Computed values

Crystal, Symmetry, expt., Method, Result
zirconium zinc antimonide (Zr5ZnSb3), P63/mcm, -, PBEsol + spin-orbit coupling, λ 0.27; Σλ_ν/λ for the three lowest phonon branches (ν = 1–3) 7 %; T_c 0.00 K; T_c (anisotropic) 0.00 K; Sommerfeld constant γ including the electron-phonon factor (1 + λ) 13 mJ/(K² mol of formula units); total DOS at the Fermi level (both spins) 0.47 per eV per atom
intermetallic BaAuAl2, Cmcm, -, PBEsol + spin-orbit coupling, λ 0.38; Σλ_ν/λ for the three lowest phonon branches (ν = 1–3) 17 %; T_c 0.16 K; T_c (anisotropic) 0.19 K; Tc (McMillan) 0.20 K; T_c^AD 0.20 K
intermetallic WMo, Fd-3m, -, DFT-r2SCAN, λ 0.31; Σλ_ν/λ for the three lowest phonon branches (ν = 1–3) 23 %; T_c 0.00 K; T_c (anisotropic) 0.00 K; Sommerfeld constant γ including the electron-phonon factor (1 + λ) 2.7 mJ/(K² mol of formula units); total DOS at the Fermi level (both spins) 0.43 per eV per atom
strontium rhodium boride (SrRh2B2), Fddd, -, DFT-r2SCAN, λ 0.20; Σλ_ν/λ for the three lowest phonon branches (ν = 1–3) 16 %; T_c 0.00 K; T_c (anisotropic) 0.00 K; Sommerfeld constant γ including the electron-phonon factor (1 + λ) 2.4 mJ/(K² mol of formula units); total DOS at the Fermi level (both spins) 0.17 per eV per atom
Fe3Co4, I4/mmm, -, DFT-PBEsol, minority-spin electron-phonon coupling constant λ 0.44; electron–phonon transport coupling constant λ_tr for minority-spin carriers 0.50
ScGe2, Cmcm, superconducting temperature 1.3 K, DFT-r2SCAN, λ 0.50; Σλ_ν/λ for the three lowest phonon branches (ν = 1–3) 22 %; T_c 1.2 K; T_c (anisotropic) 1.3 K; Tc (McMillan) 1.4 K; T_c^AD 1.4 K
monoclinic MoO2, -, -, DFT-r2SCAN, λ 0.22; Σλ_ν/λ for the three lowest phonon branches (ν = 1–3) 6 %; T_c 0.00 K; T_c (anisotropic) 0.00 K; Sommerfeld constant γ including the electron-phonon factor (1 + λ) 1.3 mJ/(K² mol of formula units); total DOS at the Fermi level (both spins) 0.15 per eV per atom
intermetallic CoPd, Cmcm, -, DFT-PBEsol, minority-spin electron-phonon coupling constant λ 0.73; electron–phonon transport coupling constant λ_tr for minority-spin carriers 0.81
L12 NbZn3, -, -, DFT-r2SCAN, λ 0.19; Σλ_ν/λ for the three lowest phonon branches (ν = 1–3) 30 %; T_c 0.00 K; T_c (anisotropic) 0.00 K; Sommerfeld constant γ including the electron-phonon factor (1 + λ) 3.6 mJ/(K² mol of formula units); total DOS at the Fermi level (both spins) 0.32 per eV per atom
magnesium rhodium boride (Mg8Rh4B), Fd-3m, -, DFT-r2SCAN, λ 0.40; Σλ_ν/λ for the three lowest phonon branches (ν = 1–3) 10 %; T_c 0.27 K; T_c (anisotropic) 0.34 K; Tc (McMillan) 0.30 K; T_c^AD 0.31 K
intermetallic Ti3Mn2Pt, P4/mmm, -, DFT-r2SCAN, λ 0.11; Σλ_ν/λ for the three lowest phonon branches (ν = 1–3) 41 %; T_c 0.00 K; T_c (anisotropic) 0.00 K; Sommerfeld constant γ including the electron-phonon factor (1 + λ) 3.2 mJ/(K² mol of formula units); total DOS at the Fermi level (both spins) 0.20 per eV per atom
cubic SiP2, -, -, DFT-r2SCAN, λ 0.16; Σλ_ν/λ for the three lowest phonon branches (ν = 1–3) 18 %; T_c 0.00 K; T_c (anisotropic) 0.00 K; Sommerfeld constant γ including the electron-phonon factor (1 + λ) 0.99 mJ/(K² mol of formula units); total DOS at the Fermi level (both spins) 0.12 per eV per atom
La3PbC, Pm-3m, -, PBEsol + spin-orbit coupling, λ 0.73; Σλ_ν/λ for the three lowest phonon branches (ν = 1–3) 23 %; T_c 3.8 K; T_c (anisotropic) 14 K; Tc (McMillan) 4.5 K; T_c^AD 4.7 K